DFT results

1. tetragonal carbon dioxide (CO2) (P42/mnm), at 0.5 GPa: r2SCAN+D3(BJ) (remark: doubtful) volume 13.3 Å³/atom; vs measured: CO2 (Pa-3) at ambient pressure: volume = 14.82 Å³/atom (150 K, diffraction)